| formula | space group | system | method | remark | result | experimental value |
|---|---|---|---|---|---|---|
| orthorhombic HfSrO3 | Pnma, #62 | on the r2SCAN structure | GLLB-SC | - | calculated smallest valence-to-conduction band separation at the same k-point 7.36 eV | HfSrO3 (Pnma): band gap 6.1 eV (film, spectroscopic ellipsometry) |
| M'-YTaO4 | P2/c | - | revPBE+D3 | - | calculated smallest valence-to-conduction band separation at the same k-point 4.50 eV | YTaO4 (C2/c): band gap 5.0 eV (transmittance) |
| HgCr2S4 | Fd-3m | - | DFT-LDA | in its own antiferromagnetic order | magnetic moment 0.00 μB/atom | saturation moment per atom 0.8571 μB (2 K, SQUID magnetometry) |
| Cr5B3 (chromium boride) | I4/mcm, #140 | - | optB88-vdW | - | ΔH_f -0.38 eV atom⁻¹ | formation enthalpy -248.9 kJ/mol (tetragonal, 298 K) |
| ThOSe | P4/nmm, #129 | on the r2SCAN structure | CAM-B3LYP | - | calculated band gap 4.41 eV | band gap 1.65 eV (single crystal, single-crystal optical absorption) |
| half-Heusler CoHfSb | - | - | r2SCAN meta-GGA | - | calculated band gap 1.31 eV | - |
| KSb5S8 | Pc, #7 | - | HSEsol | - | lattice parameter a 8.189 Å; unit-cell parameter b 19.301 Å; unit cell dimension c 12.018 Å; crystallographic angle β 131.53 ° | - |
| Pt | Fm-3m, #225 | - | optB88-vdW | - | magnetic moment 0.00 μB/atom | - |
| MgCr2O4 | Cmcm | - | PBE0 | - | calculated smallest valence-to-conduction band separation at the same k-point 5.02 eV | MgCr2O4 (Fd-3m): band gap 3.47 eV (nanostructure, UV-vis absorbance) |
| WB4 (tungsten boride) | P63/mmc, #194 | - | RPBE | - | rigidity modulus μ of the isotropic aggregate 206 GPa; isotropic Young's modulus 497 GPa; ν (polycrystalline) 0.210; C11 539 GPa; C12 114 GPa; C13 98.3 GPa | - |
| NaCl-type TbN | - | - | RPBE | - | ΔH_f -1.47 eV atom⁻¹ | formation enthalpy -350 kJ/mol, or -1.8 eV/atom (powder, 298 K, oxide melt solution calorimetry) |
| HgSb4S8 | C2/c, #15 | - | r²SCAN+rVV10 | - | lattice parameter a 21.714 Å; unit-cell parameter b 3.926 Å; unit cell dimension c 30.305 Å; crystallographic angle β 104.10 ° | - |